HISS+SOC run on LaPdGe₂Si (I4mm, tetragonal) finished: calculated band gap = 0.00 eV
r²SCAN+rVV10 run on Mn₂SSe₂, two-dimensional crystal, 180°-twisted bilayer, Se-on-S stacking finished: calculated band gap = 0.00 eV
DFT (r2SCAN) run on Pb₅SnSe₆ (P4/mmm, tetragonal) finished: calculated band gap = 0.22 eV
OFR2 run on WCo₅ (Cmmm, orthorhombic) finished: calculated band gap = 0.00 eV
DFT (LDA) run on NaAgCu2Zr2S6 (Amm2), 1 + 1 superlattice finished: calculated band gap = 0.52 eV
DFT (r2SCAN) run on ordered Nb₂Te₂Se₀.₅S₀.₅ (Cm, monoclinic), SL with (m, n) = (1, 1) finished: calculated band gap = 0.00 eV
hybrid DFT (HSE06) run on CdCoNiIn (F4̄3m, cubic) (remark: not the ground state) finished: calculated band gap = 0.00 eV
HISS run on WFePt₂ (P4/mmm, tetragonal) finished: calculated band gap = 0.00 eV
HSE06+D3(BJ) run on 1T-VSeS (P3m1, trigonal), SL with (m, n) = (1, 1) finished: calculated band gap = 0.00 eV
DFT (r2SCAN) run on CuBSeS (I2₁2₁2₁, orthorhombic), SL with (m, n) = (1, 1) finished: calculated band gap = 1.85 eV
DFT (r2SCAN) run on ordered Mo₀.₅W₀.₅Pt₂Co (Amm2, orthorhombic), SL with (m, n) = (1, 1) finished: calculated band gap = 0.00 eV
hybrid DFT (HSE06) run on β-CuCNS (R3m, rhombohedral) finished: calculated band gap = 3.53 eV [experiment: optical gap 3.6 eV (β, p-type, absorption edge at 345 nm, diffuse reflectance)]
DFT (LDA) run on hcp indium (P6₃/mmc, hexagonal) finished: calculated band gap = 0.00 eV [experiment: In (I4/mmm): band gap 0 eV (a metal, no gap)]
LAK run on Hf₂Ga (I4/mcm, tetragonal) finished: calculated band gap = 0.00 eV [experiment: band gap 0 eV (C16 (Al2Cu type), a metal, no gap)]
hybrid DFT (HSE06) run on 2H-AuAlO2 (P63/mmc) finished: calculated band gap = 0.82 eV
DFT (r2SCAN) run on L10 VIr (P4/mmm, tetragonal) finished: calculated band gap = 0.00 eV